InNaCs₂ClF₅ in I4mm; DFT (r2SCAN); atomic volume 20 Å3/atom
Pb3CdSe4 in I4/mmm; MACE-MPA-0 (machine-learned potential); atomic volume 29 Å3/atom
Pb5SSe4 in C2/m, +1% biaxial strain in the (001) plane; DFT (r2SCAN); atomic volume 29 Å3/atom
Cr₅MgTe₈ in F-43m; DFT-LDA; atomic volume 25 Å3/atom
Ni₃Si in Fm-3m; SevenNet-l3i5 (machine-learned potential); atomic volume 11 Å3/atom
Si7Ge2Sn5 in R3m; DFT (r2SCAN); atomic volume 25 Å3/atom
ordered Rb₁.₅KLi₀.₅Sb in R-3m; DFT (PBEsol); atomic volume 39 Å3/atom
L12 TiIr3 in Pm-3m, at 2 GPa; TPSS; atomic volume 14 Å3/atom; vs expt.: TiIr3 (Pm-3m) at ambient pressure: volume 14.21 Å³/atom (diffraction)
LiSrSb in P6₃/mmc; DFT (r2SCAN); atomic volume 28 Å3/atom; vs expt.: LiSrSb (Pnma): volume 27.29 Å³/atom (diffraction)
ordered Ti₀.₅Hf₂.₅Ta₂ in P4/mmm; r2SCAN-L; atomic volume 20 Å3/atom
AuAgRb₂Cs₂P₂ in C2; DFT (r2SCAN); atomic volume 33 Å3/atom
Mo15Co in Pm-3m; EAM (force field); atomic volume 15 Å3/atom